DFT results

GGA-PBEsol predicts that a Zn-for-Co substitution (Zn(Co)) (next to 6 Co, 1 Ge and 6 Si) in Co4GeSi3 (R3, #146) (on 1 of 16 sublattice sites) has an energy of substitution of 2.4 eV. GGA-PBEsol predicts that a neutral K vacancy (V(K)) in potassium stannate (Pnma, #62) (24-site supercell) has a mean outward relaxation of the nearest neighbours around the defect of 0.143 Å and a maximum atomic displacement in the host lattice of 0.297 Å. PET-OMat-S (machine-learned potential) predicts that Ti4CdAlC2 (P-6m2, #187) has an atomic volume of 15 Å^3/atom. r²SCAN predicts that the (10-10) surface of Al2InGa3Sb6 (P31m) (6.6 Å film) has a calculated lowest direct bandgap of 1.208 eV. GGA-PBEsol predicts that a neutral Te-on-Pt antisite in PtSeTe (P3m1) (27-atom cell) has an electronic density of states near the Fermi level (within about 0.4 eV) of 0.391 states/eV per atom. GGA-PBEsol gives SnGe2N4 (P21/m, #11) (remark: doubtful) an εs of 13. r²SCAN predicts that the (11-20) surface of rhombohedral Bi (R-3m) (11.5 Å film) (remark: doubtful) has an electronic density of states near the Fermi level (within about 0.2 eV) of 0.085 states/eV per atom. SCAN gives Nb3C2N (P6322, #182) (remark: doubtful: it includes the strain energy of another functional's geometry) a mixing energy relative to NbN and NbC in the P63/mmc structure of -2.199 meV/atom. DFT-LDA gives an ultrathin sheet of Fe2SSe (P4mm, #99) (2-layer-thick film) (remark: doubtful) an E_vac − EF of 4.6 eV. EAM (force field) gives Fe5PtNi4 (110) (Pmmm, #47) (4.2 Å thick film) a surface energy per unit area of 1.8 J/m². GGA-PBE predicts that the (100) surface of matlockite-type SrFCl (P4/nmm) (6.2 Å film) has an electron affinity (EA) of 1.8 eV. GGA-PBE gives SnTiO4 (Pmn21, #31) an E_form of -2.3 eV atom⁻¹. GGA-PBE gives a neutral Hf vacancy (V(Hf)) in Li2HfWO6 (R3, #146) (40-site supercell) a total spin magnetic moment of the cell of 4 μ_B and a maximum local spin moment of 0.684 μ_B. r²SCAN predicts that Al6WO12 (R-3) (remark: doubtful) has a mh* (harmonic average over directions) of 0.996 mₑ. DFT-LDA predicts that a Bi-for-Mo substitution (Bi(Mo)) (next to 2 Se and 4 Te) in MoSeTe (Pmma, #51) (on 1 of 8 sublattice sites) has a calculated occupied-unoccupied gap of 0.000 eV. GGA-PBE gives GaAlO3 (0001) (R-3, #148) (4.5 Å thick film) a VBM depth below vacuum of 5.9 eV. HSE predicts that an ultrathin sheet of molybdenum disulphide has a VBM depth below vacuum of 6.4 eV. GGA-PBE predicts that ZnHfSb2 (11-20) (R3m, #160) (9.0 Å thick film) has a calculated band gap Eg of 0.0 eV. HSE06@PBE predicts that a neutral S interstitial in Mg3CdS4 (R3m) (under -1.5% of biaxial strain in the (111) plane, 32-atom cell) has a calculated width of the largest electronic gap close to EF of 3.251 eV and a calculated occupied-unoccupied gap of 3.251 eV. DFT-LDA gives Sn2CGe (11-20) (R3m, #160) (5.9 Å thick film) an electron affinity (EA) of 4.3 eV. r²SCAN gives the (100) surface of LiInO2 (I41/amd) (8.7 Å film) a calculated band gap Eg of 2.4 eV. Experiment gives LiInO2 (I41/amd) an optical gap of 4.0 eV (from a Tauc plot, at an unstated temperature, by diffuse reflectance, on a powder). GGA-PBE gives a neutral Ga vacancy (V(Ga)) (next to 2 As and 2 P) in Ga2Al3P3As2 (Cm, #8) (pure-element reservoirs, 30-atom supercell) a formation energy of 4.0 eV. GGA-PBE gives MnP-type platinum silicide (001) (12.0 Å thick film) an E_vac − EF of 4.7 eV. In experiments on PtSi (Pnma), the work function is 5.4 eV (approximate mid-value of reported values). GGA-PBEsol predicts that Ge5SiN8 (I-4, #82) has a length of lattice vector a of 6.798 Å and a lattice constant c of 6.741 Å. PBE+D3(BJ) gives TaMoAs2I2 (Cm, #8) an E_form of -0.2 eV atom⁻¹. PBE+D3(BJ) gives a neutral native F interstitial (F(i)) in potassium tetrafluoroaurate (I4/mcm, #140) (24-site supercell) a total spin magnetic moment of the cell of 1 μ_B and a maximum local spin moment of 0.376 μ_B. RPBE predicts that LiAgCl2 (P4/mmm, #123) has a mh* (harmonic average over directions) of 0.664 mₑ. PET-OMat-S (machine-learned potential) gives TaNiAl2 (I-4m2, #119) (remark: without LO-TO splitting) a maximum zone-center phonon frequency (no LO-TO splitting) of 367 cm^-1. GGA-PBE gives ZrSnTe (100) (P4/nmm, #129) (8.2 Å thick film) an average nearest-neighbor distance of 2.942 Å, a z_max − z_min of the slab's atomic positions of 6.540 Å and a min. internuclear distance of 2.877 Å. GGA-PBE gives KSbSe2 (P2/c, #13) a mh* (harmonic average over directions) of 1.404 mₑ. GGA-PBE predicts that HfVSi4 (010) (Amm2, #38) (3.6 Å thick film) has an E_vac − EF of 4.5 eV. DFT-LDA gives CoCuAl2 (110) (P4/mmm, #123) (8.2 Å thick film) a net magnetic moment μ of 0.0 μB per atom.